DFT results

At the PBEsol level, hexagonal WN (P-6m2, hexagonal) (+3% biaxial strain in the (0001) plane) shows a density of states within about 0.2 eV of the Fermi level of 0.502 states/eV per atom, a mean Fermi velocity of 6.981 10⁵ m/s, an energy relative to the unstrained cell of 34.99 meV/atom and a mean in-plane stress, positive in tension of 18.43 GPa.
At the PBEsol level, Ga4PAsSb2 (P3m1) shows an energy of formation of -0.17 eV/atom.
According to SevenNet-l3i5 (machine-learned potential), C7Si3 (R3m, rhombohedral) has a volume of 8.8 Å³/atom.
At the PBE level, AsP4TaO10 (Pc) (remark: doubtful) shows a hole mass (harmonic mean over directions) of 1.873 m_e.
As measured, AgAlS2 (P3m1) has a volume of 18.14 Å³/atom (diffraction). At the PET-MAD-S 1.6 (machine-learned potential) level, AgAlS2 (P3m1, trigonal) shows a volume of 18.4 Å³/atom.
According to PBEsol, GeSiN2O (P21, monoclinic) has a computed band gap of 3.79 eV.
In experiments on HgIn2Te4 (defect chalcopyrite, I-4), the density is 6.3 g/cm³ (structure assignment uncertain). According to r2SCAN, HgIn2Te4 (Aem2, orthorhombic) has a density of 6.143 g/cm³, a mean distance to the nearest neighbour of 2.805 Å, a lattice constant a of 8.989 Å, a lattice constant b of 8.995 Å and a lattice constant c of 12.58 Å.
As measured, YAlO3 (perovskite, Pnma) has a formation enthalpy of -1813.4 kJ/mol, or -3.7589 eV/atom (298 K). According to PBEsol, cubic perovskite YAlO3 has an energy of formation of -3.34 eV/atom.
Measurements on Ru2Si3 (P-4c2) find a = 5.52 Å (tetragonal) and a density of 6.96 g/cm³ (tetragonal, 300 K). At the PBEsol level, tetragonal Ru2Si3 shows a lattice constant a of 5.550 Å, a lattice constant c of 8.848 Å, a density of 6.980 g/cm³, a mean distance to the nearest neighbour of 2.320 Å, a shortest distance from Si to its first shell of neighbours of 2.297 Å and a longest distance from Si to its first shell of neighbours of 2.420 Å.
At the CHGNet 0.3.0 (machine-learned potential) level, cubic MoC (Fm-3m, cubic) shows a bulk modulus of 316 GPa.
According to r2SCAN, ReRu (Pm-3m, cubic) has a density of states within about 0.2 eV of the Fermi level of 1.299 states/eV per atom, a mean Fermi velocity of 5.033 10⁵ m/s, a spin polarisation near the Fermi level of 14.48 % and a largest spin moment on one atom of 0.781 μB.
At the PBEsol level, Mn3PtTe4 (C2/m, monoclinic) (spins ferromagnetic) shows a net moment of 1.28 μB/atom.